Calculated properties

Si2AsP, two-dimensional structure, biaxial in-plane strain ε = +1% / DFT-PBE (remark: doubtful) / electron affinity χ: 4.02 eV
FePtNi6 in Cmcm / WC / magnetic moment: 0.85 μ_B/atom
BaSiO2S in P4/mmm, under 10 GPa pressure / DFT-PBE / N(EF): 0.086 states/eV per atom
Pd2Ge in P63/mmc / DFT-PBE / volume: 15.3 Å^3/atom
In3PAsBi in Pm, +0.8% biaxial strain in the (001) plane / SevenNet-0 (machine-learned potential) / strain energy Es: 0.690 meV/atom / ⟨σ∥⟩ (tension positive): 0.437 GPa
InGaBi2 in P3m1 / DFT (LDA) / lowest optical phonon frequency at Γ (imaginary shown as negative): 20.91 cm^-1
BaSrIn2As2 in Pm / DFT-PBEsol / crystal density: 5.519 g cm⁻³ / mean nearest-neighbour (NN) spacing: 2.890 Å / a: 5.502 Å / unit-cell edge length b: 4.363 Å / unit-cell edge length c: 7.575 Å / conventional unit cell angle β: 90.04 deg
Hf2CO in R-3m / WC / average DOS within approximately ±0.2 eV of the Fermi level: 0.263 states/eV per atom / average vF: 7.252 10⁵ m/s
HfZr5N6 in P-6m2, +3.6% biaxial strain in the (10-10) plane / PET-MAD-S 1.6 (machine-learned potential) / volume: 12.6 Å^3/atom
Ge6SSe2Te3 in C2/m / DFT-PBE / E_f: -0.12 eV atom⁻¹
Sr2TiMnO6 in Fm-3m / TPSS / highest spin magnetic moment among all atomic sites: 2.536 μB
Li9Ge4 in P6_3/mmc, [1-100]–[11-20] shear strain: +3.38% / DFT-PBE / calculated energy gap: 0.00 eV
In3PAs2 in Imm2 / DFT-PBEsol (remark: without LO-TO splitting) / top zone-centre optical mode: 306 cm^-1
tetragonal PTO in P4mm / DFT-PBE / volume: 14.1 Å^3/atom; vs experiment: volume 12.67 Å³/atom (158 K, diffraction)
HfSiO4 in P-4m2 / MACE-MPA-0 (machine-learned potential) / E_f: -2.80 eV atom⁻¹; vs experiment: HfSiO4 (I41/amd): formation enthalpy -2050 kJ/mol (powder, 298 K, drop solution calorimetry)
anatase titania in I4_1/amd, under 8 GPa pressure / GLLB-SC / calculated energy gap: 4.18 eV; vs experiment: TiO2 (anatase, I41/amd) at ambient pressure: band gap 3.2 eV
SrCaPt3O8 in R3m / revPBE (remark: doubtful: it includes the strain energy of another functional's geometry) / E_f: -1.36 eV atom⁻¹
NaCoPbO4 in Cmcm / PBE+U / volume: 14.0 Å^3/atom
ScAlN2 in R-3m / DFT-PBEsol / a: 3.032 Å / unit-cell edge length c: 14.68 Å / crystal density: 4.261 g cm⁻³ / mean nearest-neighbour (NN) spacing: 2.111 Å / shortest N nearest-neighbour distance: 2.085 Å / maximum first-shell bond length around nitrogen: 2.189 Å
NaLi5P2 in P3m1, +2% (0001) biaxial strain / DFT-PBEsol / εs: 13.0
Pt2GeSi in P2_1/m, +1% (010) biaxial strain / PET-OMat-S (machine-learned potential) / volume: 16.2 Å^3/atom
Fe2PtNi2 in Cm / MACE-MPA-0 (machine-learned potential) / bulk modulus K: 187 GPa
MoRe2O9 in P4/mmm / DFT-PBE / average DOS within approximately ±0.4 eV of the Fermi level: 0.173 states/eV per atom
Ga2SeTe2, two-dimensional structure / DFT-PBE / mean nearest-neighbour (NN) spacing: 2.754 Å / geometric thickness (center to center of the outermost atoms): 6.535 Å / a: 3.893 Å / average nearest-neighbor distance at the 6-coordinate Ga site: 2.779 Å
Ru3Si2 in P-6m2 / r²SCAN+rVV10 / volume: 14.5 Å^3/atom
InAlN2 in P3m1 / SevenNet-0 (machine-learned potential) / GH: 68.87 GPa / isotropic Young's modulus in the Voigt–Reuss–Hill (VRH) scheme: 180.7 GPa / elastic constant C11: 258.7 GPa / elastic constant C12: 116.3 GPa / elastic constant C13: 98.03 GPa / elastic constant C33: 296.9 GPa
zinc orthotellurate in R3, -3.6% (0001) biaxial strain / DFT-PBEsol / out-of-plane strain normal to (0001): 3.499 %
GeSSe in P3m1 / PBE+D3(BJ) / E_f: -0.23 eV atom⁻¹
CsRbW4N12 in F-43m / DFT-PBEsol / volume: 16.7 Å^3/atom
FeCo2Te4 in C2/m, at 2.5 GPa / r²SCAN+rVV10 / magnetic moment: 0.35 μ_B/atom
TaRu2Al in P4/mmm, +3.6% shear strain between [100] and [001] / vdW-DF-C09 / average DOS within approximately ±0.2 eV of the Fermi level: 0.236 states/eV per atom / average vF: 4.572 10⁵ m/s / strain energy Es: 6.892 meV/atom / τ: 4.214 GPa
MgSn3Zn2O6 in P3m1 / DFT-PBE (remark: doubtful) / average electron effective mass: 0.68 m_e